1. CaZnGa2 intermetallic in R-3m: DFT-LDA formation energy -0.38 eV per atom
2. Na2CdThTe4 (sodium cadmium thorium telluride) in P2/m: DFT (PBEsol) elastic Debye temperature 152.7 K
3. LaPt4Al3 intermetallic in R-3m: DFT (PBEsol) density of states within about 0.2 eV of the Fermi level 0.288 states/eV per atom
4. BaZn in P4/mmm, on the lattice of BaMg: r²SCAN+D4 density of states within about 0.2 eV of the Fermi level 0.853 states/eV per atom, mean Fermi velocity 5.490 10⁵ m/s
5. LaFeCo2 intermetallic in R-3m: DFT (r2SCAN) density of states within about 0.2 eV of the Fermi level 0.767 states/eV per atom, mean Fermi velocity 2.966 10⁵ m/s, spin polarisation near the Fermi level -40.80 %, largest spin moment on one atom 2.694 μB
6. MnFe2Al3 intermetallic in P4/mmm: hybrid DFT (HSE06) density of states within about 0.2 eV of the Fermi level 0.219 states/eV per atom, spin polarisation near the Fermi level 4.03 %
7. K2SrSnS4 in I-42m, -3% biaxial strain in the (001) plane: r²SCAN+D3(BJ) lowest optical phonon at the zone centre (negative if imaginary) 77.00 cm⁻¹, mean electronic relative permittivity 4.487, long-wavelength refractive index (mean over directions) 2.118, birefringence (extraordinary less ordinary index) 0.070
8. ZnScGaSeS2Te in P1: hybrid DFT (HSE06) (remark: doubtful: it includes the strain energy of another functional's geometry) energy of mixing from ZnScGaSe3Te and ZnScGaS3Te in the P1 structure -0.379 meV/atom
9. ZrCu2Zn in Fm-3m: DFT-LDA volume 13.8 Å³ per atom [observed: volume 14.75 Å³/atom (diffraction)]
10. GaAl3N3As in Cm: hybrid DFT (HSE06) formation energy -0.70 eV per atom
11. MgGa2Ge (magnesium gallium germanide) in P4/mmm: WC density of states within about 0.2 eV of the Fermi level 0.442 states/eV per atom
12. InGaTlSb3 (indium gallium thallium antimonide) in Cc: hybrid DFT (HSE06) volume 33.6 Å³ per atom
13. RuTe2 in Pa-3: DFT-LDA calculated band gap 0.00 eV [observed: band gap 0.39 eV (single crystal, optical absorption)]
14. Nb3V3AlSn in R3: DFT (r2SCAN) density of states within about 0.2 eV of the Fermi level 1.356 states/eV per atom
15. IBr in Cmcm: rVV10 (remark: doubtful: it relaxed to a cell whose proportions differ from the given one's by over 8%; without LO-TO splitting) highest zone-center phonon frequency 172 cm⁻¹
16. AgBi2PO6 in P2/m: mBJ mean electron effective mass 1.65 electron masses